Formula; Space group; Case; Functional; Calculated widest band gap in the vicinity of the Fermi level [eV]; Calculated energy of the lowest unoccupied state relative to the highest occupied state [eV]; lab value
tetradymite-type Sb2SeTe2; -; -; HSE06+D3(BJ); 0.468; 0.468; band gap 0.34 eV (296 K, optical transmission)
Al7 As5 N2; Cm, monoclinic; Te at the As position (TeAs) (site 3 of 3), 1 out of 10; HSE06; 0.216; 0.000; -